GeSi7 (P-43m)
functional: DFT-PBE
volume: 20.8 Å³ per atom

OsSb2 (Pnnm, No. 58), -2% [100] uniaxial strain
functional: DFT-PBEsol
volume: 21.1 Å³ per atom
lab value: unstrained OsSb2 (Pnnm): volume 20.95 Å³/atom (diffraction)

B2 CoAl
functional: DFT-PBE
volume: 11.6 Å³ per atom

InGa2P3 (Cmc2_1, No. 36), -1% [100] uniaxial strain
functional: PET-OMAD-S (machine-learned potential)
volume: 21.7 Å³ per atom

hcp Cu
functional: PBE+D3(BJ)
volume: 11.4 Å³ per atom
lab value: Cu (Fm-3m): volume 11.50 Å³/atom (diffraction)

MgCuO2 (Pmn2_1, No. 31)
functional: DFT-PBEsol
volume: 11.5 Å³ per atom

NbZrTi2O8 (P-4m2, No. 115)
functional: DFT-PBEsol
volume: 10.2 Å³ per atom

Zn7S2Se5 (R3m, No. 160), +1.5% [0001] uniaxial strain
functional: Stillinger-Weber (force field)
volume: 22.0 Å³ per atom